With HSE, we obtain for cubic Cu<sub>6</sub>PbWS<sub>8</sub> in F-43m a volume of 21 Å3/atom.
With HISS, we obtain for monoclinic Ba<sub>2</sub>MnP<sub>2</sub>O<sub>8</sub> in C2/m ((001)-plane biaxial strain: +0.8%) a volume of 17 Å3/atom. Measurements on unstrained Ba2MnP2O8 (P21/c) find a volume of 14.89 Å³/atom (diffraction).